Crystal & Space group & experiment & Functional & Volume [Å³ per atom] \\
\hline
Sr5Pb3ZnO12 & P-62m & - & r2SCAN & 15 \\
C$_6$H$_{17}$AsN$_2$O$_5$ & No. 2 & volume = 8.40 Å³/atom (120 K, diffraction) & r2SCAN+rVV10 & 8 \\
ZrGaF$_5$ & No. 15 & - & r2SCAN & 18 \\
PaNiSr$_2$O$_6$ & No. 12 & - & r2SCAN+U & 14 \\
Sn$_2$InPd$_2$RhLa$_3$ & No. 38 & - & r2SCAN & 24 \\
ZnSr$_3$Ge$_2$O$_8$ & No. 164 & - & r2SCAN & 14 \\
RbMg3CdSb3 & Pmm2 & - & r2SCAN+rVV10 & 31 \\
AlCoSc$_4$ & No. 216 & - & r2SCAN & 20 \\
ZnRu$_2$Nb$_2$ & No. 63 & - & r2SCAN & 15 \\
CaZrCu2 & P4/mmm & - & r2SCAN & 20 \\
NaLiPr2Te4 & P2/m & - & r2SCAN+rVV10 & 32 \\
VCrRb$_2$S$_4$ & No. 15 & - & r2SCAN+rVV10 & 27 \\